According to r²SCAN, rhombohedral Pd₂Te₃ [R3̄m] has a volume of 24.2 Å³ per atom.

According to r²SCAN, the (110) surface of Ti5Ru3 [P4/mmm] (6.5 Å film) has a density of states within about 0.2 eV of the Fermi level of 0.771 states/eV per atom.

According to PBEsol, a (101̄0)-oriented surface of hexagonal Sc₃FeGa₃Sn₂ [P6̄2m] (film 18.0 angstroms in thickness) has a work function of 3.86 eV.

According to PBEsol, an isolated sheet of ordered NbPtSe₁.₅S₀.₅Te₂ (remark: doubtful) has a work function of 4.43 eV.

At the r²SCAN level, an As atom occupying a Te lattice site in monoclinic ordered CuIn₀.₅Ga₀.₅SeTe [C2] (12.5% As substitution) shows a lattice constant a of 8.335 Å, a lattice constant b of 11.76 Å, a lattice constant c of 5.886 Å, a mean distance from the doped site to its 4 nearest neighbours of 2.425 Å and a change in volume per atom of -1.584 %.

According to HSE06, a (110)-oriented surface of monoclinic SrPt₂In₂ [C2/m] (film 12.1 angstroms in thickness) (remark: doubtful: it includes the strain energy of another functional's geometry) has a surface energy of 0.93 J/m².

At the HSE06 level, a (100)-oriented surface of tetragonal SrPt₂ZnGe [I4̄m2] (film 4.3 angstroms in thickness) shows a computed band gap of 0.00 eV.

At the HSE06 level, a S atom occupying a Sb lattice site (site 4 of 4) in monoclinic HgGa₄Sb₄Se [Cm] (1 out of 12) shows a computed gap between filled and empty levels of 0.000 eV.

According to HSE06, a S atom occupying an O lattice site (site 5 of 5) in triclinic NaTePO₅ [P1̄] (1 out of 20) has a computed widest gap near the Fermi level of 4.532 eV and a computed gap between filled and empty levels of 4.532 eV. As measured, undoped NaTePO5 (P-1) has a band gap of 3.83 eV (powder, 298 K, UV-vis-NIR diffuse reflectance).

At the PBEsol level, monoclinic Ba₃Pt₇B₂ [C2/m] shows a density of states within about 0.4 eV of the Fermi level of 0.281 states/eV per atom.

At the PBEsol level, Ag10Cu3Au [Pm] shows a density of 11.14 g/cm³, a mean distance to the nearest neighbour of 2.712 Å, a lattice constant c of 15.95 Å, a β of the conventional cell of 95.88 °, a mean distance from Cu to its 12 nearest neighbours of 2.727 Å and a mean distance from Au to its 12 nearest neighbours of 2.770 Å.

At the r²SCAN+rVV10 level, MgZrNi2Bi2 [I-42d] shows a computed smallest direct gap of 0.296 eV.

According to HSE06, a (101̄0)-oriented surface of hexagonal Y₃NiIn₂Ga₃ [P6̄2m] (film 6.1 angstroms in thickness) (remark: doubtful: it includes the strain energy of another functional's geometry) has a surface energy of 1.04 J/m².

According to HSE06, MgSiO₃ post-perovskite [Cmcm] has a volume of 8.1 Å³ per atom. Measurements on MgSiO3 (Pbca) find a volume of 10.40 Å³/atom (diffraction).

At the evGW@r²SCAN level, a S atom occupying a Se lattice site (next to 1 Cu and 2 In) in tetragonal CuIn₄AlSe₈ [P4̄2m] (1 out of 16) shows a computed widest gap near the Fermi level of 0.913 eV and a computed gap between filled and empty levels of 0.913 eV.

According to HSE06, a W atom occupying a Mo lattice site (site 1 of 2) in α-NiMoO₄ (1 out of 4) has a lattice constant a of 9.605 Å, a lattice constant b of 8.781 Å, a lattice constant c of 7.654 Å, a mean distance from the doped site to its 4 nearest neighbours of 1.818 Å and a change in volume per atom of 0.212 %.

At the LDA level, the (101) surface of V5Cr4Ni [P4/mmm] (11.3 Å film) shows a density of states within about 0.2 eV of the Fermi level of 1.104 states/eV per atom.

At the vdW-DF2 level, a Pd atom occupying a Pt lattice site (next to 2 Co, 4 Fe, 2 Ni and 4 Pt) in orthorhombic Fe₄Co₂Pt₅Ni₅ [Amm2] (1 out of 10) shows a density of states within about 0.4 eV of the Fermi level of 0.952 states/eV per atom, a spin polarisation near the Fermi level of -50.85 %, a net spin moment of the cell of 38.83 μB and a largest spin moment on one atom of 2.868 μB.

At the SevenNet-0 (machine-learned potential) level, double perovskite Sr₂IrCuO₆ (remark: not the ground state; doubtful: it relaxed to a cell whose proportions differ from the given one's by over 8%) shows a bulk modulus of 103 GPa.

According to r²SCAN+D3(BJ)-ATM, a neutral Zn vacancy (site 5 of 5) in CdZn5SSe5 [Cm] (36-atom cell, from the pure elements) has a formation energy of 3.83 eV.

According to r²SCAN, a Pb atom occupying an Al lattice site in tetragonal ordered AlAs₀.₅Sb₀.₅ [I4̄2d] (1 out of 20) has a lattice constant a of 5.963 Å, a lattice constant c of 11.90 Å, a mean distance from the doped site to its 4 nearest neighbours of 2.865 Å and a change in volume per atom of 1.877 %.

At the MACE-MPA-0 (machine-learned potential) level, a (100)-oriented surface of tetragonal Sc₅GaTe₄ [I4/m] (film 9.1 angstroms in thickness) shows a surface energy of 0.71 J/m².

According to r²SCAN, In substituting for Al in Ta2NiAl3 [R-3m] (1 in 12) has a density of states within about 0.4 eV of the Fermi level of 0.513 states/eV per atom.

According to r²SCAN, a C atom occupying a N lattice site (site 1 of 4) in monoclinic GeSiN₂O [Pc] (1 out of 16) has a substitution energy of 3.18 eV.

At the r²SCAN level, a neutral Mg-on-Hf antisite (site 2 of 2) in MgHf3Pd12 [P4/mmm] (32-atom cell) shows a mean outward shift of the defect site's first shell of neighbours of 0.004 Å and a largest shift of a host atom of 0.057 Å.

According to r²SCAN+D3(BJ), a (110)-oriented surface of monoclinic ScPdIn₂ [C2/m] (film 6.7 angstroms in thickness) (remark: doubtful) has a density of states within about 0.2 eV of the Fermi level of 0.792 states/eV per atom.

According to HSE06, a (101)-oriented surface of tetragonal Fe₅Pt₄Pd [P4/mmm] (film 10.6 angstroms in thickness) has a density of states within about 0.2 eV of the Fermi level of 0.346 states/eV per atom, a spin polarisation near the Fermi level of -33.15 % and a largest spin moment on one atom of 3.647 μB.

According to EAM (force field), orthorhombic Fe₃PtPd₂ [Pmmm] (remark: without LO-TO splitting) has a highest zone-center phonon frequency of 244 cm⁻¹.

According to LDA, a (101̄0)-oriented surface of hexagonal Sc₃Cu₃SiGe₂ [P6̄2m] (film 5.6 angstroms in thickness) has a density of states within about 0.2 eV of the Fermi level of 0.478 states/eV per atom.

According to BEEF-vdW, PtAu [P4/nmm] has a density of states within about 0.2 eV of the Fermi level of 0.925 states/eV per atom and a mean Fermi velocity of 3.958 10⁵ m/s.

According to r²SCAN, the neutral Ge vacancy (site 2 of 3) in tetragonal Ir₅Ge₇ [I4mm] (36 atoms per supercell) has a mean outward shift of the defect site's first shell of neighbours of 0.098 Å and a largest shift of a host atom of 0.145 Å.

According to r²SCAN, a Ti atom occupying a Zr lattice site (site 4 of 4) in trigonal Zr₅Te₆ [P3̄m1] (1 out of 15) has a lattice constant a of 11.80 Å, a lattice constant c of 7.114 Å, a mean distance from the doped site to its 11 nearest neighbours of 3.222 Å and a change in volume per atom of -0.652 %.